Calculated properties

| Crystal | Symmetry | Case | measured | Functional | Remark | Result |
|---|---|---|---|---|---|---|
| cubic LaYRu₄ | F-43m | neutral vacant ruthenium site (Vac_Ru), 24-atom supercell, elemental reference states | - | LDA | doubtful: it includes the strain energy of another functional's geometry | formation energy 1.4 eV |
| tetragonal YScZnIn | P4₂/mmc | - | - | PET-OMat-S (machine-learned potential) | - | shear modulus (Hill average) 28.19 GPa; Young's modulus (Hill average) 73.61 GPa; elastic constant C11 121.5 GPa; elastic constant C12 10.00 GPa; elastic constant C13 57.31 GPa; elastic constant C33 76.05 GPa |
| tetragonal HoRh₂B₂C(100) | I4/mmm | 3.7 Å thick | - | PBEsol+SOC | not the ground state; doubtful | density of states within about 0.2 eV of the Fermi level 0.975 states/eV per atom |
| tetragonal Cs₂PdI₂Cl₄(100) | I4/mmm | 12.1 Å thick | - | HISS | - | electron affinity 5.2 eV |
| tetragonal CaLa₂CSn | P4/mmm | - | - | r2SCAN+SOC | - | density of states within about 0.4 eV of the Fermi level 0.280 states/eV per atom |
| orthorhombic Ba₂Au₃CuAs₄ | C222 | phosphorus substituting for arsenic (P_As) (site 3 of 3), 1/12 substitution | - | r2SCAN | - | density of states within about 0.4 eV of the Fermi level 0.349 states/eV per atom |
| monoclinic Sn₃Si₃C₄Ge₂ | Cm | - | - | r2SCAN | - | density of states within about 0.4 eV of the Fermi level 0.114 states/eV per atom |
| trigonal Sn₂Si₉C | P3m1 | neutral antisite silicon on the tin sublattice (Si_Sn) (next to 3 C and 1 Si), 36-atom supercell, elemental reference states | - | WC | doubtful: it includes the strain energy of another functional's geometry | formation energy -0.2 eV |
| orthorhombic Zn₂MnPN₄ | Fmm2 | aluminum substituting for zinc (Al_Zn), 1/8 substitution | - | r2SCAN | doubtful | net spin moment of the cell 0.007 μB; largest spin moment on one atom 3.669 μB |
| orthorhombic Sn₃Ge₈Si | Pmm2 | neutral vacant tin site (Vac_Sn) (next to 4 Ge), 24-atom supercell, elemental reference states | - | PET-OMAD-S (machine-learned potential) | - | formation energy 2.4 eV |
| orthorhombic RbKAlF₅ | Pmmm | neutral rubidium self-interstitial (Rbᵢ), 32-atom supercell, elemental reference states | - | vdW-DF3-opt1 | doubtful: it includes the strain energy of another functional's geometry | formation energy 0.8 eV |
| L12-ordered CrPt₃(311) | - | 4.7 Å thick | - | HSE06 | - | density of states within about 0.2 eV of the Fermi level 0.504 states/eV per atom; spin polarisation near the Fermi level 23.29 % |
| monoclinic ZnInGeAs₃ | Cm | bismuth substituting for zinc (Bi_Zn), 1/6 substitution | - | r2SCAN | - | substitution energy 2.3 eV |
| Hf₂PbC MAX phase | - | nitrogen substituting for carbon (N_C), 1/8 substitution | - | r2SCAN | - | density of states within about 0.4 eV of the Fermi level 0.371 states/eV per atom |
| TiPdTe4 | P-3m1 | - | - | rev-vdW-DF2 | - | density of states within about 0.4 eV of the Fermi level 0.589 states/eV per atom |
| hexagonal Fe₃Sn | - | zinc substituting for iron (Zn_Fe), 1/18 substitution | - | r2SCAN+rVV10 | doubtful: it includes the strain energy of another functional's geometry | substitution energy 0.3 eV |
| monoclinic BaAg₂SnS₂Se₂ | C2 | - | - | PBEsol | - | volume 26 Å³/atom |
| tetragonal Mg₄GaSn(101) | P4/mmm | 7.6 Å thick | - | PBEsol | - | surface energy 0.6 J/m2 |
| cubic MgZrRuRh | F-43m | - | - | PBEsol | - | elastic constant C44 73.64 GPa; Poisson's ratio (Hill average) 0.306; longitudinal speed of sound in a polycrystal 5.614 km/s; transverse speed of sound in a polycrystal 2.968 km/s; elastic Debye temperature 393.9 K |
| BaAgSF | P4/nmm | (100) surface, 16.8 Å film | - | r2SCAN | - | surface energy 0.7 J/m2 |
| monoclinic Mg₂Cd₂S₃Se | Cm | - | - | HSE06 | - | lattice constant a 15.21 Å; lattice constant b 4.143 Å; lattice constant c 7.168 Å; density 3.739 g/cm³; mean distance to the nearest neighbour 2.501 Å; β of the conventional cell 118.1 ° |
| Au₂SnBi | - | (001) surface slab, film thickness ca. 8 Å, Miller–Bravais indices {10-10} in the hexagonal parent, In substitution at the outermost Bi positions | - | LDA | - | work function 4.3 eV |
| rhombohedral W₃P₂N | R32 | - | - | PET-MAD-S 1.6 (machine-learned potential) | - | shear modulus (Hill average) 125.6 GPa; Young's modulus (Hill average) 325.5 GPa; highest zone-centre vibration of the computed cell 434.3 cm⁻¹; energy of mixing from WN and WP in the P-6m2 structure 216.5 meV/atom; Poisson's ratio (Hill average) 0.296; longitudinal speed of sound in a polycrystal 5.702 km/s |
| orthorhombic Zr₂S₃Se | Pmn2₁ | 2D sheet, 1-layer | ZrS1.5Se0.5 (alloy, P-3m1): ionisation energy = 6.74 eV ((001) face, photoemission threshold) | mBEEF | - | ionization energy 6.7 eV |